Calculated properties

* CaMn2F6 [P-3m1]: r2SCAN+U energy of the lowest non-ferromagnetic order relative to the ferromagnetic state -5 meV per magnetic atom
* MnFe3Al8 [C222]: r2SCAN meta-GGA formation energy per atom -0.20 eV atom⁻¹
* TaTcO4 [I4_1md]: HSE06 hybrid DFT HSE06 mean altermagnetic band splitting 0.210 eV
* plumbous bromide [Fm-3m]: r2SCAN meta-GGA V/N 33.4 Å³ per atom; vs measured: PbBr2 (Pnma): volume 30.34 Å³/atom (diffraction)
* NiIrCl5 [C2/m]: r2SCAN+U+rVV10 formation energy per atom -0.81 eV atom⁻¹
* Mn2Ni2GaAs [P21/m]: r2SCAN meta-GGA stabilisation energy of spiral magnetic order with respect to the lowest-energy collinear order 0.0 meV per magnetic atom, spin-spiral rotation angle per unit length 0 ° per nm, angular deviation δθ from collinearity for the nearest twisted spin pair in the magnetic spiral 0.00 degrees
* FeF5 [I4_1md]: a study of an altermagnet's splitting in HSE06 (with r2SCAN+U's k-mesh correction) (remark: from a coarse k-mesh) HSE06 mean altermagnetic band splitting 0.026 eV
* LiCd2InTe4(110) [Pmn2_1]: r2SCAN meta-GGA valence band maximum below the vacuum level 5.70 eV
* CuBe2P2N5 [C2]: r2SCAN meta-GGA net spin moment 0.00 Bohr magnetons per atom
* LaVF7 [P2_1]: r2SCAN+U+rVV10 theoretical E_gap 1.39 eV
* Be2CON2 [Pmn2_1]: r2SCAN meta-GGA formation energy per atom -1.37 eV atom⁻¹
* YIn3O3 [I4_132]: r2SCAN meta-GGA formation energy per atom -1.72 eV atom⁻¹
* FeNb5O14 [P1]: HSE06 hybrid DFT theoretical E_gap 3.40 eV
* Mn3Fe(311) [P4/mmm]: r2SCAN meta-GGA surface formation energy 2.18 J/m^2
* Sr3VSb3 [P2_1/c]: r2SCAN meta-GGA max. atomic moment 2.12 μB, μ0M 0.10 T, energy of the lowest non-ferromagnetic order relative to the ferromagnetic state 2 meV per magnetic atom
* Sr2Mg3O5 [Cmcm]: r2SCAN meta-GGA theoretical min. direct gap 4.28 eV
* Bi4PoTe4Se [Pm]: rev-vdW-DF2 ρ_calc 7.92 g/cm³, energy above the lowest-energy combination of other phases 1 meV per atom
* MoC2 [P321], NM calculation: r2SCAN meta-GGA V/N 8.9 Å³ per atom
* ScCr2As2 [P4/nmm]: r2SCAN+rVV10 (remark: the magnetic order is undecided) max. atomic moment 3.30 μB, μ0M 0.00 T, magnitude of the spin polarisation P at the Fermi energy 0.00 %, energy of the lowest non-ferromagnetic order relative to the ferromagnetic state -282 meV per magnetic atom
* ZnSiN2 [I-42d]: HSE06 hybrid DFT theoretical E_gap 4.59 eV
* BaMoS3 [Pm]: r2SCAN meta-GGA formation energy per atom -1.47 eV atom⁻¹
* VSiO3 [C2/c]: r2SCAN+U max. atomic moment 2.25 μB, μ0M 0.00 T, energy of the lowest non-ferromagnetic order relative to the ferromagnetic state -146 meV per magnetic atom
* Ni3Ga2Ge [C2/m]: r2SCAN meta-GGA formation energy per atom -0.34 eV atom⁻¹
* Ti2Sn [P63/mmc], (10-10) surface: r2SCAN meta-GGA surface formation energy 1.68 J/m^2